ordered Zr0.5Ti0.5N (C2/m, monoclinic) ([100] axis strained uniaxially by -3%) was studied in DFT-r2SCAN, where its volume equals 10.8 Å³ per atom.

Within rVV10, fcc Ar (Fm-3m, cubic) is found to have a volume of 34.6 Å³ per atom.

A15 Cr3Rh (Pm-3n, cubic) was studied in SevenNet-l3i5 (machine-learned potential), where its volume equals 12.5 Å³ per atom.

MnSe (P63/mmc, hexagonal) was studied in DFT-PBEsol (remark: not the ground state), where its density of states within about 0.2 eV of the Fermi level equals 0.800 states/eV per atom, its mean Fermi velocity equals 3.813 10⁵ m/s, its spin polarisation near the Fermi level equals -8.60 %, its shear modulus (Hill average) equals 31.95 GPa, its Young's modulus (Hill average) equals 78.53 GPa and its elastic constant C11 equals 89.04 GPa.

sulvanite-type Cu3NbTe4 (P-43m) was studied in DFT-PBEsol, where its reflectance at 589 nm equals 49.00 %, its refractive index at 589 nm equals 3.378, its extinction coefficient at 589 nm equals 2.707, its refractive index at 193 nm equals 1.426 and its extinction coefficient at 193 nm equals 1.557.

Within DFT-r2SCAN, CoSe2 (C2/m, monoclinic) (3 GPa) is found to have a lattice constant a of 17.72 Å, a lattice constant b of 3.514 Å, a lattice constant c of 4.816 Å, a density of 7.206 g/cm³, a mean distance to the nearest neighbour of 2.331 Å and a shortest distance from Se to its first shell of neighbours of 2.312 Å. In experiments on CoSe2 (trogtalite, Pa-3) at ambient pressure, the density is 7.12 g/cm³ (calculated from X-ray cell).

Within DFT-r2SCAN, Y2ZrC3 (P-3m1, trigonal) is found to have an energy of formation of -0.46 eV per atom.

Within DFT-r2SCAN, BeMn3Te4 (P-4m2, tetragonal) ([110] axis strained uniaxially by +2.25%) is found to have a volume of 29.4 Å³ per atom.

Within rev-vdW-DF2, Zn2Ga2S2Se3 (P-3m1) is found to have a lowest optical phonon at the zone centre (negative if imaginary) of -62.63 cm⁻¹.

YCuGe (P-6m2, hexagonal) was studied in rVV10, where its volume equals 19.6 Å³ per atom.

Within SevenNet-0 (machine-learned potential), PbSi5 (Fmm2) (-1% uniaxial strain along [100]) is found to have an energy relative to the unstrained cell of 0.502 meV/atom and a uniaxial stress, positive in tension of -0.628 GPa.

Within DFT-PBEsol, CdY2GaO (P4/mmm) is found to have a volume of 19.8 Å³ per atom.

Within DFT-PBEsol, Cu2HgSnSSe3 (Aem2) is found to have a volume of 23.5 Å³ per atom.

Within DFT-r2SCAN, ScCrO4 (I41/amd, tetragonal) (spin-restricted) is found to have a density of states within about 0.4 eV of the Fermi level of 0.772 states/eV per atom and an energy relative to the ferromagnetic start of 388.8 meV per Cr atom.

InAl5As3Sb3 (P3m1, trigonal) was studied in MS1, where its energy of formation equals -0.33 eV per atom.

Within GLLB-SC, Sn2BiScSe2S3 (Cm, monoclinic) (biaxially strained by +1.2% in the (001) plane) is found to have a mean electron mass of 0.25 electron masses.

TaW2Mo5 (P42/mmc, tetragonal) was studied in TPSS, where its volume equals 15.9 Å³ per atom.

Within DFT-r2SCAN, Fe3Al (I4/mmm, tetragonal) (biaxially strained by -2% in the (001) plane) is found to have a density of states within about 0.2 eV of the Fermi level of 0.725 states/eV per atom, a spin polarisation near the Fermi level of -44.16 % and a largest spin moment on one atom of 2.565 μB. As measured, unstrained Fe3Al (phase not stated) has an ordered moment of 1.46 μB (for Fe, Fe_A site, simple-cubic sublattice, neutron diffraction).

Within PET-OMat-S (machine-learned potential), Cr3FeCo4 (P21/m, monoclinic) is found to have an energy of formation of 0.03 eV per atom.

PtPdNi2SiGe3 (Pm, monoclinic) ([001] axis strained uniaxially by -1.6%) was studied in DFT-r2SCAN, where its volume equals 14.4 Å³ per atom.

Within PET-OMat-S (machine-learned potential), 6H-ZnS is found to have a volume of 20.2 Å³ per atom. In the lab, ZnS (8-layer polytype, P63mc) shows a volume of 19.71 Å³/atom (diffraction).

CsKNaAs (P-3m1, trigonal) (keeping the CsKNaP lattice) was studied in DFT-PBEsol, where its shear modulus (Hill average) equals 9.75 GPa, its Young's modulus (Hill average) equals 24.21 GPa, its elastic constant C11 equals 39.04 GPa, its elastic constant C12 equals 13.53 GPa and its elastic constant C13 equals 10.72 GPa.

Within r2SCAN+D3(BJ), NbSn2S6 (C2/m, monoclinic) is found to have a lattice constant a of 13.27 Å, a lattice constant b of 3.552 Å, a lattice constant c of 8.707 Å, a density of 4.347 g/cm³, a mean distance to the nearest neighbour of 2.507 Å and a β of the conventional cell of 103.3 °.

Within r2SCAN+D3(BJ), C22H14N2O2S (C2/c, monoclinic) (biaxially strained by +0.8% in the (100) plane) (remark: doubtful) is found to have a hole mass (harmonic mean over directions) of 7.093 m_e.

Within DFT-PBEsol, Au3Ge (I4/mmm, tetragonal) is found to have a density of 16.01 g/cm³, a mean distance to the nearest neighbour of 2.888 Å, a lattice constant a of 4.125 Å, a lattice constant c of 8.086 Å and a shortest distance from Au to another atom of 2.888 Å.

Mg6Rh2Pt (P-3m1, trigonal) (biaxially strained by -1% in the (0001) plane) was studied in DFT (LDA), where its density of states within about 0.2 eV of the Fermi level equals 0.296 states/eV per atom.

Within DFT-PBEsol, Hf4CAs (I41md, tetragonal) (remark: without LO-TO splitting) is found to have a top optical phonon of 618 cm⁻¹.

InAl3SbAs3 (P3m1, trigonal) was studied in PET-OMat-S (machine-learned potential), where its shear modulus (Hill average) equals 30.23 GPa, its Young's modulus (Hill average) equals 76.74 GPa, its elastic constant C11 equals 97.68 GPa, its elastic constant C12 equals 37.59 GPa, its elastic constant C13 equals 28.68 GPa and its elastic constant C33 equals 114.2 GPa.

V4Pd5Pt3 (C2, monoclinic) (biaxially strained by +4.5% in the (001) plane) was studied in DFT-r2SCAN, where its theoretical band gap equals 0.00 eV.

C14H10N4S4 (C2/m, monoclinic) ([001] axis strained uniaxially by -1.2%) was studied in r2SCAN+D3(BJ), where its volume equals 10.8 Å³ per atom.

Within DFT-HSE06, BaTiTe3 (P3m1, trigonal) is found to have a theoretical band gap of 0.74 eV.

Within DFT-PBEsol, HfCoPdIn (F-43m, cubic) is found to have a density of states within about 0.4 eV of the Fermi level of 0.717 states/eV per atom.